Simulation summary

Sc2O3 (R-3c); r²SCAN; heat of formation -3.82 eV/atom; vs measured: Sc2O3 (Ia-3): formation enthalpy = -3.9774 eV/atom (298 K)
DyPdAgZn (F-43m), (110) surface; GGA-PBEsol; surface energy σ 0.98 J/m2
BeSnP2 (Pna21); r²SCAN; mean atomic volume 19.9 Å^3/atom
TiMnGeO5 (Pnnm); r2SCAN+U; heat of formation -2.42 eV/atom
AlP (P63mc); r2SCAN+rVV10; shear modulus 50 GPa; tensile modulus 128 GPa
Mg4CuAg2Li5Ge4Te16 (P2); HSE; calculated VBM–CBM gap 1.58 eV
HfGeO4 (Cmmm), temperature: 300; Boltzmann equation in PET-MAD, on a structure that the potential relaxed and DFT didn't; off-diagonal fraction κOD/κL at 300 K (phonon Boltzmann transport, MLFF) 1.46 %; τ_4ph⁻¹/τ_tot⁻¹ for heat-carrying phonons at T = 300 K (machine-learned potential, Boltzmann equation) 3.8 %; MLIP-BTE mean free path Λ50 at 50% thermal conductivity accumulation at 300 K 56.4 nm; phonon thermal conductivity along a at 300 K from the BTE with MLIP force constants 17.13 W/m-K; lattice contribution to the thermal conductivity along b at 300 K (Boltzmann transport, ML interatomic potential) 23.36 W/m-K; c-axis phonon thermal conductivity κph at T = 300 K (Boltzmann transport equation, MLFF) 26.23 W/m-K
Bi8TiF6 (C2/m); r²SCAN; mean atomic volume 26.5 Å^3/atom
HfZrO4 (Cmmm), temperature: 300, grain: 20, mass of: Hf, mass: 118.7; Boltzmann equation in r2SCAN, with Hf's mass set to 118.7; r2SCAN Boltzmann-transport lattice thermal conductivity κ_lat at 300 K, averaged over x, y and z, with the mass of one element artificially changed 20.62 W/m-K; lattice thermal conductivity along the most conductive direction at 300 K (BTE, r2SCAN, atomic mass of one element changed) 27.99 W/m-K; lattice thermal conductivity along the least conductive direction at 300 K (BTE, r2SCAN, one element's atomic mass modified) 16.74 W/m-K; r2SCAN-BTE phonon thermal conductivity anisotropy factor (highest/lowest direction) at 300 K after changing the atomic mass of one element 1.67; isotopically pure average lattice thermal conductivity at 300 K (r2SCAN, BTE, one element's mass changed) 20.83 W/m-K; mean relative phonon linewidth at 300 K (BTE, r2SCAN, one element's mass changed) 1.78 %
CdCeN2 (P3m1); HSE; total magnetic moment per atom 0.00 μ_B/atom
AgVO3 (R3c); r2SCAN+U with the gap of HSE06, with independent particles; film extinction coefficient at 248 nm 0.67; Re(ñ) of the film at 248 nm 2.48
antiperovskite ZnNi3N; anisotropic Eliashberg theory in PBEsol; superconducting transition temperature from anisotropic Eliashberg theory 12.0 K; vs measured: superconducting temperature = 3 K (perovskite, approximate)
HgCd3In2As2S4 (Pm); HSE; calculated min. direct gap 0.70 eV; bandgap calculated with spin–orbit coupling (SOC) 0.69 eV; theoretical density 5.44 g/cc; formation energy ΔEcp relative to the most competing phases 20 meV atom⁻¹
Hg2KF6 (R32); r²SCAN; theoretical density 5.58 g/cc; formation energy ΔEcp relative to the most competing phases 60 meV atom⁻¹; cohesive energy Ec 2.55 eV/atom; total density of states (TDOS) at EF 0.27 per eV per atom
Ga2Tb4O9 (P21/c); r²SCAN; lattice contribution to the thermal conductivity at 300 K, maximized over direction (Boltzmann equation, r2SCAN functional) 2.89 W/m-K
YCa2Si5 (Amm2); r2SCAN+rVV10; ratio of the second-largest to the largest principal plasma energy 0.74; α_sol (flat surface) 49 %; visible light transmission (VLT) at 10 nm film thickness 21 %; −ε1/ε2 at 633 nm 0.00; R(633 nm) 52 %; reflectance difference between polarizations at 633 nm 6 points
ZnPt3O7 (Pmn21), temperature: 300; Boltzmann equation in PET-MAD, on a structure that the potential relaxed and DFT didn't; off-diagonal fraction κOD/κL at 300 K (phonon Boltzmann transport, MLFF) 1.00 %; τ_4ph⁻¹/τ_tot⁻¹ for heat-carrying phonons at T = 300 K (machine-learned potential, Boltzmann equation) 8.0 %; MLIP-BTE mean free path Λ50 at 50% thermal conductivity accumulation at 300 K 66.1 nm; phonon thermal conductivity along a at 300 K from the BTE with MLIP force constants 49.76 W/m-K; lattice contribution to the thermal conductivity along b at 300 K (Boltzmann transport, ML interatomic potential) 11.20 W/m-K; c-axis phonon thermal conductivity κph at T = 300 K (Boltzmann transport equation, MLFF) 10.09 W/m-K
skutterudite-type NiSb3; r²SCAN; theoretical density 7.26 g/cc; formation energy ΔEcp relative to the most competing phases 15 meV atom⁻¹; cohesive energy Ec 3.20 eV/atom; total density of states (TDOS) at EF 0.63 per eV per atom
(001) Ta2Cu5LiTe8 surface (P-4m2); r²SCAN; ionisation energy 4.78 eV
Sn7AgPd6Mg6Li7 (R3), wavelength: 633, thickness: 10; r2SCAN+rVV10, for the best-conducting or the mean polarisation; lowest plasmon energy for the most conductive or the average polarisation 2.11 eV
CuCs3SiTe4 (P212121); HSE; mean atomic volume 41.5 Å^3/atom
SnAl2ZnSb4 (I-42m), temperature: 600, bands: hse06, carriers: holes, doping: 19; strained cells' stresses (r2SCAN); input longitudinal modulus for the AMSET calculation 91 GPa
X2-Sc2SiO5 (C2/c); Boltzmann equation in the hybrid HSE06; proportion of lattice thermal conductivity due to interband phonon tunnelling at 300 K (Boltzmann transport, HSE06) 28.59 %; lattice thermal conductivity anisotropy κ_max/κ_min at 300 K (HSE06) 1.2; lowest principal lattice thermal conductivity κ_lat at T = 300 K with the HSE06 hybrid functional 2.85 W/m-K; average frequency-normalised phonon broadening at 300 K at the HSE06 level 3.1 %; direction-averaged lattice thermal conductivity κ_lat at 300 K from the HSE06 phonon BTE 3.09 W/m-K; vs measured: thermal conductivity = 2.41 W/(m K) (polycrystal, 295 K, hot disk)
CaDyTiNbO4N2 (P21), gap: HSE06, wavelength: 193, period: 100, width: 30, height: 150; Meep, on r2SCAN with the gap of HSE06; extinction ratio of the wire-grid polariser at a wavelength of 193 nm 44.7 dB; WGP transmittance at 193 nm 28 %